[r2SCAN+rVV10] TiMnIrNi in P42/mmc, on the lattice of TiMnIrRu: density of states N(E) averaged over approximately EF ± 0.2 eV = 0.688 states/eV per atom, spin polarization ratio near the Fermi energy = -38.71 %, largest on-site spin moment = 3.922 μB
[DD-RSH-CAM] GaAl4PAs4 in Imm2: computed energy band gap = 2.2 eV
[r2SCAN+rVV10] orthorhombic ScAlGe in Cmcm: density of states N(E) averaged over approximately EF ± 0.2 eV = 0.281 states/eV per atom
[rev-vdW-DF2] SnSi4C3Ge2 in Imm2: formation energy from the elements = 0.2 eV atom⁻¹
[rev-vdW-DF2] trigonal GeSnS2Te2 in P-3m1: reflectance at 589 nm = 45.83 %, n(589 nm) = 2.776, imaginary part of the refractive index at 589 nm = 2.498, n(193 nm) = 1.417, imaginary part of the refractive index at 193 nm = 2.033
[PET-OMat-S (machine-learned potential)] B2 titanium nickelide in Pm-3m: formation energy from the elements = -0.4 eV atom⁻¹; vs experiment: formation enthalpy -15.9 kcal/mol (CsCl type, 298 K)
[r2SCAN] UPb3 in P4/mmm: net magnetization = 0.0 μ_B/atom
[PET-MAD-S 1.6 (machine-learned potential)] Na6Si2O7 in P2/c, +2% biaxial strain in the (001) plane: V/N = 13 Å³/atom
[WC] Na2SnCl6 in Fm-3m: V/N = 25 Å³/atom
[rVV10] triclinic C8H10BrNO in P-1: V/N = 10 Å³/atom; vs experiment: volume 10.09 Å³/atom (295 K, diffraction)
[MS0] hexagonal BaRh3Sn2 in P6/mmm (remark: doubtful: it includes the strain energy of another functional's geometry): formation energy from the elements = -0.6 eV atom⁻¹
[PBEsol] monoclinic SrLaGa8 in C2/m: V/N = 20 Å³/atom
[r2SCAN] SrCaN4 in C2, at 2 GPa: computed energy band gap = 0.0 eV
[HSE06] NaLiPb2S3 in Cm: V/N = 26 Å³/atom
[mBEEF] hexagonal Au2Pb3 in P63/mmc: V/N = 26 Å³/atom
[r2SCAN] Ge3O4 in Pbam, +2.25% shear strain between [100] and [010]: computed minimum direct energy gap = 1.875 eV